- NiIn31Te16S32 [Cm]: HSE computed band gap 0.85 eV
- ScGa7N8 [Cm]: G0W0 with spin-orbit coupling computed band gap 3.57 eV
- LiZnSb [P63mc]: HSE06+D3 computed band gap 0.86 eV
- Pt2In3 [P-3m1]: r²SCAN computed band gap 0.00 eV
- HgSb4Te7 [P-3m1]: HSE computed band gap 0.23 eV
- LaRuGeH [P4/nmm]: r²SCAN computed band gap 0.00 eV
- Al2CS [I-42d]: DD-RSH-CAM computed band gap 2.90 eV
- Cu5Ge2S7 [C2]: HSE computed band gap 0.00 eV
- zinc-blende CdTe [F-43m], start: r²SCAN: GW (G0W0@r²SCAN) computed band gap 1.80 eV; vs experiment: band gap = 1.45 eV (bulk)
- BiMnO(AsO4) [P-1]: HSE computed band gap 3.71 eV
- Li2BaSiSe4 [I-42m]: HSE computed band gap 2.85 eV; vs experiment: band gap = 2.47 eV (tetragonal)
- Pb2Bi2Se5 [P-3m1]: evGW0 computed band gap 0.81 eV
- MgGa2SiAs4 [I-42m]: r²SCAN computed band gap 1.19 eV
- Sr2CaAlO4F [Ima2]: DD-r²SCANH with spin-orbit coupling computed band gap 7.90 eV
- Sb4As2Se3 [P-3m1]: HSE computed band gap 0.00 eV
- Sr3GaN3 [P63/m], start: r²SCAN: GW (G0W0@r²SCAN) computed band gap 1.43 eV
- CsDyW2O8 [C2/c]: r²SCAN+rVV10 (remark: 4f levels left out) computed band gap 3.87 eV
- Zn2BeSe3 [I-4m2]: HSE computed band gap 3.13 eV
- Pb7In16ZrO40 [Fmm2]: HSE computed band gap 1.83 eV
- Hf5Al3N [P63/mcm]: HSE computed band gap 0.00 eV
- Cu16Fe8SbSi7Se32 [C2]: HSE computed band gap 0.56 eV
- Zn3BeO4 [I-42m]: HSE computed band gap 3.37 eV
- Nd2S3 [Pnma]: HSE (remark: 4f levels left out) computed band gap 1.50 eV; vs experiment: Nd2S3 (phase not stated): band gap = 2.7 eV
- K2SnSb2Se6 [P-3]: DD-r²SCANH with spin-orbit coupling computed band gap 1.52 eV
- Cu2InBSe4 [I-4]: DD-RSH-CAM with spin-orbit coupling computed band gap 2.01 eV
- InSb3S6 [Cmc21]: HSE06+D3 computed band gap 1.99 eV
- Ba2InSbSe5 [Cmc21]: HSE computed band gap 1.48 eV; vs experiment: optical gap = 1.92 eV (at an unstated temperature)
- Sr7GeTa32O88 [P312]: HSE computed band gap 4.40 eV
- LiMnSi2O6 [C2/c]: r²SCAN+U computed band gap 1.36 eV
- Ba4HfTi3O12 [I4mm]: HSE computed band gap 3.64 eV
- BaPbSi2O6 [P21]: HSE computed band gap 4.89 eV
- Sr16Nb7SbO24N8 [Amm2]: HSE computed band gap 1.52 eV